In experiments on ZnS (F-43m), the band gap is 3.7 eV (295 K, optical transmission). According to PBEsol, zinc-blende ZnS (F-43m) has a calculated widest gap near the Fermi level of 2.082 eV and a calculated gap between filled and empty levels of 2.082 eV.
According to LDA, the (11-20) surface plane of trigonal F6Mg2Sr (P-31m, No. 162) (5.2 Å thick film) has an ionization potential of 8.54 eV.
At the PBEsol+DMFT level, B2 Mo0.5W0.5 shows a largest lasting moment of a d shell in the paramagnet of 0.000 μB and a largest instantaneous moment of a d shell of 1.713 μB.
Measurements on undoped CuGaSe2 (I-42d) find a band gap of 1.68 eV (bulk). At the r2SCAN level, As substituting for Se in chalcopyrite copper gallium selenide (1 of 16 replaced) shows a calculated widest gap near the Fermi level of 0.589 eV and a calculated gap between filled and empty levels of 0.000 eV.
According to HSE06, the (100) surface plane of monoclinic AsSc5Te5 (C2/m, No. 12) (12.0 Å thick film) has a work function of 3.82 eV.
According to r2SCAN, the (100) surface plane of tetragonal Ge3Ru4V (I4/mmm, No. 139) (6.3 Å thick film) has a work function of 4.77 eV.
At the r2SCAN+D3(BJ)-ATM+SOC level, monoclinic Mo4Ti7VZr4 (C2/m, No. 12) (far configuration) (remark: doubtful: the cells may differ in a second way, such as a distortion that only some of them made, so their differences needn't come from the stated change) shows a density of states within about 0.4 eV of the Fermi level of 1.283 states/eV per atom.
According to BLYP, the (11-20) surface of MgCd2Zn2Se5 (R3m) (8.3 Å film) has an ionization potential of 5.62 eV.
According to PBEsol, the (0001) surface plane of rhombohedral Co2Ir2Ru (R-3m, No. 166) (10.5 Å thick film) has a work function of 5.54 eV.
At the PBEsol+DMFT level, Mn substituting for Cu in tetragonal Ba2Cu2Mg (P4/mbm, No. 127) (Mn doping level: 25%) shows a largest lasting moment of a d shell in the paramagnet of 3.785 μB and a largest instantaneous moment of a d shell of 3.828 μB.
At the LDA level, the (001) surface plane of tetragonal Mn4P2Sc (P42/mnm, No. 136) (9.1 Å thick film) (remark: doubtful: it includes the strain energy of another functional's geometry) shows a surface energy of 3.28 J/m2.
At the optB86b-vdW level, tetragonal FeNbNi2 (I4/mmm, No. 139) shows a magnetic moment of 0.42 μB/atom.